DFT results

r2SCAN+rVV10 gives the (012) surface of BaZn<sub>2</sub>Sb<sub>2</sub> (space group Pnma) a specific surface energy of 0.7 J/m^2. HSE06 with spin-orbit coupling where it matters, at 300 K predicts that C3A (space group I4/mmm) has a m*<sub>DOS</sub>,e (HSE06) of 0.59 m₀. r²SCAN gives Mn3SiC (space group Cmcm) a theoretical band gap E<sub>g</sub> of 0.0 eV. the study of adsorption in HSE06+D4 (starting from r2SCAN's structures) gives the (10-110) surface of Sr4CaO5 (space group R-3m) a fluorine adsorption energy E<sub>ads</sub> at the HSE06-D4 level of 0.812 eV. r²SCAN predicts that Hf<sub>32</sub>O (space group Pm-3m) (spin polarization neglected) has a crystal density of 13.28 g/cm3, a cohesive energy of 6.42 eV per atom and an electronic DOS g(E<sub>F</sub>) of 1.132 per eV per atom. r2SCAN+rVV10 gives PbSnTe<sub>2</sub> (space group P4/mmm) a crystal density of 7.31 g/cm3, an E<sub>hull</sub> (compound itself excluded from the hull) of 8 meV atom⁻¹ and a cohesive energy of 3.27 eV per atom. r2SCAN+rVV10 predicts that InSbS<sub>2</sub> (space group P2<sub>1</sub>/m) has a total magnetic moment per atom of 0.0 μ_B/atom. RPBE predicts that the (110) surface of Heusler Ni2ZrGa (space group Fm-3m) has a RPBE-calculated hydrogen adsorption energy ΔE_H* of -0.64 eV, a RPBE adsorption energy of OH of -1.28 eV and a ΔE(*H) − ΔE(*OH) (GGA-RPBE) of 0.64 eV. r2SCAN+U gives Ba<sub>7</sub>CaCr<sub>8</sub>F<sub>40</sub> (space group P1) a rigidity modulus of 23 GPa and a modulus of elasticity of 58 GPa. r²SCAN predicts that the (11-1) surface of Mg<sub>16</sub>Hf<sub>7</sub>NbO<sub>32</sub> (space group C2/m) has a specific surface energy of 1.3 J/m^2. r²SCAN gives Sc5BSe4 (space group C2/m) a weighted surface energy of the Wulff shape of 0.74 J/m^2, a relative area of the most exposed facet family in the Wulff construction of 64 %, a Wulff shape flatness of 1.007, a particle elongation (Gibbs–Wulff construction) of 1.12, a sphericity of the Wulff shape of 0.84 and an energy of formation of a 5 nm nanocrystal of -1.514 eV per atom. Experimentally, Cd2GeO4 (amorphous) has an electron mass of 0.33 m_e. r2SCAN+rVV10, without spin-orbit coupling, over all directions gives olivine-type cadmium orthogermanate a m<sub>e</sub>* of 0.26 m₀. r²SCAN gives Zr<sub>6</sub>CN<sub>5</sub> (space group C2/m) an E<sub>f</sub> of -1.8 eV per atom. r2SCAN+rVV10 gives the (010) surface of K<sub>2</sub>MgTe<sub>2</sub> (space group Ibam) an E<sub>vac</sub> − E<sub>VBM</sub> of 4.2 eV. r2SCAN+rVV10 predicts that Sb2TeS2 (space group Pnma) has a volume per atom of 29 Å^3/atom. In the lab, Ag4CdGe2S7 (Cc) shows a volume of 22.37 Å³/atom (diffraction). r2SCANh gives Ag4CdGe2S7 (space group Cc) a volume per atom of 23 Å^3/atom. GGA-PBEsol predicts that the (101) surface of PtS-type platinous oxide has a specific surface energy of 1.0 J/m^2. HSE predicts that RbGa<sub>3</sub> (space group I-4m2) has a theoretical band gap E<sub>g</sub> of 0.6 eV. r²SCAN predicts that LaAu (space group Pnma) has an E<sub>f</sub> of -0.9 eV per atom. Measurements on MgCrO4 (Cmcm) find a volume of 11.78 Å³/atom (diffraction). r²SCAN gives MgCrO4 (space group I41/a) a volume per atom of 10 Å^3/atom. r²SCAN predicts that interstitial carbon (C<sub>i</sub>) in Hf<sub>5</sub>Al<sub>3</sub>N (space group P6<sub>3</sub>/mcm) has a single-atom carbon binding energy in the host of 0.11 eV, a relaxation volume of one C interstitial of 2.3 Å³ and a Δμ<sub>tot</sub> of the cell upon incorporation of a single C atom of 0.00 μB. r2SCAN+rVV10 predicts that Bi3InTe4 (space group Pm) has a particle elongation (Gibbs–Wulff construction) of 1.02, a Wulff shape flatness of 2.97, a relative area of the most exposed facet family in the Wulff construction of 57 %, a weighted surface energy of the Wulff shape of 0.29 J/m^2 and an energy of formation of a 5 nm nanocrystal of -0.154 eV per atom. r²SCAN predicts that the (103) surface of CoPt4 (space group I4/mmm) has an E<sub>vac</sub> − E<sub>F</sub> of 5.2 eV. As measured, Li2GeO3 (Cmc21) has an optical gap of 6.0 eV and a density of 3.53 g/cm³ (294 K). HSE gives lithium metagermanate (space group Cmc2<sub>1</sub>) a theoretical minimum direct band gap of 5.78 eV, a theoretical band gap including spin-orbit coupling of 5.71 eV, a crystal density of 3.50 g/cm3 and an E<sub>hull</sub> (compound itself excluded from the hull) of -37 meV atom⁻¹. r²SCAN gives the (110) surface of Ru16AgSi15 (space group Fm-3m) a specific surface energy of 1.8 J/m^2. r2SCAN, against HSE06's band edges gives interstitial gallium (Ga<sub>i</sub>) in α-bismuth orthotantalate a depth of the donor charge transition level from the CBM of 0.90 eV, an acceptor transition level relative to the valence band maximum of 3.55 eV and a depth of the deepest CTL from the closest band edge of 1.25 eV. r²SCAN predicts that the (130) surface of CaPtCd<sub>2</sub> (space group Cmcm) has a specific surface energy of 0.8 J/m^2. r²SCAN predicts that PrMg<sub>3</sub>Ru (space group P2<sub>1</sub>/m) (spin polarization neglected) has a volume per atom of 23 Å^3/atom. r2SCAN+rVV10 gives Zn<sub>2</sub>SiSe<sub>4</sub> (space group I-4) an E<sub>f</sub> of -0.7 eV per atom. r²SCAN gives D-type erbium pyrosilicate a bulk modulus B<sub>0</sub> of 152 GPa. r2SCAN+rVV10 predicts that the (100) surface of K<sub>2</sub>GeSe<sub>4</sub> (space group P2<sub>1</sub>/c) has an E<sub>vac</sub> − E<sub>VBM</sub> of 5.1 eV. r2SCAN+rVV10 gives Hg2CdSe3 (space group Cc) a crystal density of 7.21 g/cm3, an E<sub>hull</sub> (compound itself excluded from the hull) of 20 meV atom⁻¹ and a cohesive energy of 2.21 eV per atom.